compound  space group  system  method  remark  result  measured
TiAl4  -  film, in (001) orientation,, thickness ≈ 10 Å, indexed as {310} in the underlying cubic cell  PBE  -  density of states within about 0.2 eV of the Fermi level 0.644 states/eV per atom  -
(001) CdAl5 surface  P2/m, monoclinic  t_film = 7.2 Å  PBE  -  work function 4.04 eV  -
Ag3Zn2  R-3m, rhombohedral  magnesium on the zinc site, 1-in-14 replacement  PBE  -  density of states within about 0.4 eV of the Fermi level 0.286 states/eV per atom  -
MgCoO2  Pmn2_1, orthorhombic  -  PBE+U  not the ground state  computed band gap 1.12 eV  -
RuPtGeSi  P2_1, monoclinic  -  LAK  doubtful: it includes the strain energy of another functional's geometry  formation energy -0.33 eV per atom  -
beta-FeB  Pnma  (010) surface, 8.8 Å film  rev-vdW-DF2  -  density of states within about 0.2 eV of the Fermi level 0.873 states/eV per atom; spin polarisation near the Fermi level -62.19 %; largest spin moment on one atom 1.570 μB  -
(100) Pt2InAs surface  Pmn2_1, orthorhombic  t_film = 7.4 Å  PBE  -  work function 4.59 eV  -
(11-20) ordered In0.5Al0.5Sb surface  P3m1, trigonal  t_film = 6.8 Å  LDA  -  ionization potential 5.12 eV  -
Ta5NbN3  Cm, monoclinic  sulfur on the nitrogen site (site 2 of 2), 1-in-9 replacement  vdW-DF-cx  doubtful: it includes the strain energy of another functional's geometry  substitution energy 3.95 eV  -
(10-10) IrTe2 surface  P-3m1, trigonal  t_film = 6.8 Å  PBE  -  work function 4.64 eV  IrTe2 (P-3m1): work function = 5.3 eV (single crystal, (001) face, 298 K, photoemission secondary-electron edge)
ordered W0.5Mo0.5Ge0.5Si1.5  Amm2, orthorhombic  -  SCAN  doubtful: it includes the strain energy of another functional's geometry  formation energy -0.27 eV per atom  -
(100) beta-GaAlO3 surface  C2/m, monoclinic  t_film = 17.7 Å  PET-MAD-S 1.6 (machine-learned potential)  -  surface energy 0.84 J/m²  -
BaCa5  C2/m, monoclinic  -  PBE+D4  doubtful: it includes the strain energy of another functional's geometry  formation energy 0.02 eV per atom  -
SbGaSe2Te  R3m, rhombohedral  nanosheet, 1L  LDA  doubtful  ionization potential 4.68 eV  -
ZrSSe  P3m1, trigonal  nanosheet, 2 monolayers  rev-vdW-DF2  doubtful  electron affinity 5.37 eV  -
ordered WSe1.5S0.5  Cm, monoclinic  nanosheet, 1L  r2SCAN  -  computed band gap 1.81 eV  -
ZrGe2Si3O12  P1  -  MACE-MPA-0+D3(BJ) (machine-learned potential)  doubtful: the cell and its end members may not have kept one structure  energy of mixing from GeSiO4 and ZrSiO4 in the P2 structure 1.482 meV/atom  -
(110) zircon LuVO4 surface  -  t_film = 5.0 Å  r2SCAN  -  electron affinity 4.49 eV  -
(11-20) MnNiSeTe surface  P3m1, trigonal  t_film = 5.8 Å  PBEsol  doubtful: it includes the strain energy of another functional's geometry  surface energy 0.46 J/m²  -
ordered In0.4Al0.6As  Imm2, orthorhombic  -  PBEsol  -  bulk modulus 65 GPa  -
Rb2LiInCl6  R-3m, rhombohedral  -  r2SCAN  -  hole mass (harmonic mean over directions) 1.569 m_e  -
SiC  I-4m2, tetragonal  neutral missing silicon atom, (001)-oriented, in-plane biaxial strain of +1%, supercell size 32 atoms  HSE06+D3(BJ)  doubtful  computed widest gap near the Fermi level 0.918 eV  undoped SiC (4H, P63mc): band gap = 3.23 eV (300 K)
HfTa4NbC6  P2/m, monoclinic  boron on the carbon site (site 1 of 4), 1-in-12 replacement  PBEsol  -  density of states within about 0.4 eV of the Fermi level 0.306 states/eV per atom  -
Au2AgSn  Cmcm  (001) surface, 9.9 Å film  PBEsol  doubtful  density of states within about 0.2 eV of the Fermi level 0.348 states/eV per atom  -
Bi2Te2S  -  nanosheet  PBE  -  ionization potential 5.38 eV  -
(11-20) N-phase NaNbO3 surface  -  t_film = 5.4 Å  PBEsol  -  electron affinity 2.08 eV  -
tetragonal ZrOS  P4/nmm  (100) surface, 5.4 Å film  r2SCAN  -  ionization potential 5.91 eV  -
ordered Ge1.5Si1.5N4  R3, rhombohedral  gallium on the silicon site, 1-in-6 replacement  PBE  -  net spin moment of the cell 0.999 μB; largest spin moment on one atom 0.098 μB  -
Au4Cu  R-3m  (10-11) surface, 10.1 Å film  PBE  -  density of states within about 0.2 eV of the Fermi level 0.327 states/eV per atom  -
Nb2GaC MAX phase  P63/mmc  P substituting for C, 1 in 8  PBE  -  lattice constant a 3.195 Å; lattice constant c 13.56 Å; mean distance from the doped site to its 6 nearest neighbours 2.336 Å; change in volume per atom 2.675 %  -
ordered Sr2Mg0.5Zn0.5N2  Cmmm, orthorhombic  neutral missing nitrogen atom (next to 1 Mg), supercell size: 30 atoms, reference: pure elements  PET-OMat-S (machine-learned potential)  -  formation energy 0.89 eV  -
Ag  Fm-3m  -  BLYP  -  volume 19.4 Å³ per atom  volume = 17.06 Å³/atom (diffraction)